Simulation summary

r²SCAN+D3(BJ) gives v_{Se}[0] (site 2 of 4) in WVS2Se2 (#1) (cell size N_atoms = 24) a D(E) averaged from about 0.4 eV below to about 0.4 eV above EF of 0.422 states/eV per atom. PBEsol+DMFT predicts that V_{F}[0] in KMnF2Cl2 (#12) (cell size N_atoms = 24) (remark: not the ground state) has a largest persistent d-electron local moment in the paramagnet of 4.852 Bohr magnetons and a largest unscreened (instantaneous) d-shell local moment of 4.867 Bohr magnetons. r2SCAN gives Mg2RuIn (#194) a cell length a of 4.621 angstrom, a lattice parameter c of 8.352 angstrom, a crystal density of 5.687 g/cc, a mean NN distance of 2.698 angstrom and a minimum distance between any two atoms of 2.668 angstrom. PET-OMat-S (machine-learned potential) predicts that the (110) surface of AgSn (I4/m) (7.5 Å film) has a γ_surf of 0.34 J/m². TM gives the (001) surface of PdAu6In2 (C2/m) (8.0 Å film) a D(E) averaged from about 0.2 eV below to about 0.2 eV above EF of 0.365 states/eV per atom. SevenNet-l3i5 (machine-learned potential) gives Fe12ZnInGe2 (#139) a volume of 12.5 Å³ per atom. HISS predicts that a (001)-oriented PaCl4 surface (#141) (7.5 Å thick) has an ionisation energy of 7.28 eV. PBEsol gives Nb3W3Mo2 (#71) a volume of 16.2 Å³ per atom. PET-OMat-S (machine-learned potential) predicts that a neutral Zn vacancy in a sheet of YZnPS (32-atom cell, from the pure elements) has a formation energy E_f of 2.09 eV. r2SCAN gives Hf2S (#194) a volume of 19.4 Å³ per atom. HSE06 predicts that Cu8P (#139) (remark: doubtful: it includes the strain energy of another functional's geometry) has a formation energy per atom of 0.00 eV atom⁻¹. r2SCAN gives As substituting for Si (site 1 of 5) in VMo4Si10 (I4/mmm) (10% As) a cell length a of 3.205 angstrom, a lattice parameter c of 39.13 angstrom, an average distance from the dopant site to its 10 nearest neighbors of 2.636 angstrom and a ΔV_atom/V_atom of 1.477 %. LDA gives AgO (#131) a volume of 13.8 Å³ per atom. In the lab, AgO (C2/c) shows a volume of 13.33 Å³/atom (diffraction). r²SCAN+rVV10 gives WMo2Te6 (#187) a cell length a of 3.544 angstrom and a lattice parameter c of 22.06 angstrom. r2SCAN predicts that Cu_{Au} in AuAg2 (#71) (1 in every 9 substituted) has a ΔE_sub of 0.54 eV. HSE06 predicts that PrAgPb (#186) (remark: not the ground state) has a net spin moment of 0.76 Bohr magnetons per atom. HSE06 predicts that substitutional vanadium on the Sb site in SnSb2Te4 (#166) (1 in every 8 substituted) (remark: doubtful) has a net spin magnetisation per cell of 2.002 Bohr magnetons. HSE06 gives NiAs-type MgTe (#194) a cell length a of 4.198 angstrom, a lattice parameter c of 6.838 angstrom, a crystal density of 4.835 g/cc, a mean NN distance of 2.966 angstrom and a minimum distance between any two atoms of 2.966 angstrom. Experimentally, MgTe (wurtzite, P63mc) has a density of 3.85 g/cm³. r2SCAN predicts that a (100)-oriented La2Cu2Ga surface (#71) (8.6 Å thick) has a D(E) averaged from about 0.2 eV below to about 0.2 eV above EF of 0.794 states/eV per atom. PBEsol predicts that a (110) film of YZr2Ga (about 8 Å thick (on the ordered crystal's own axes), with Ti for the outermost Zr) has a calculated bandgap energy of 0.00 eV. mBEEF gives Ge_{Si} in MgNiSi (#139) (1 in every 10 substituted) a D(E) averaged from about 0.4 eV below to about 0.4 eV above EF of 0.484 states/eV per atom. r2SCAN gives a (001) film of ScAlN2 (about 8 Å thick ({100} on the underlying cubic axes)) a calculated bandgap energy of 1.19 eV. PBEsol+DMFT gives FePt2Ni6 (#12) a largest persistent d-electron local moment in the paramagnet of 2.637 Bohr magnetons and a largest unscreened (instantaneous) d-shell local moment of 2.832 Bohr magnetons. PET-MAD-S 1.6+D3(BJ) (machine-learned potential) gives a free-standing 2D crystal of Ga2Se5 (#12) (layer count 2) a cleavage energy Ecl of 0.32 J/m².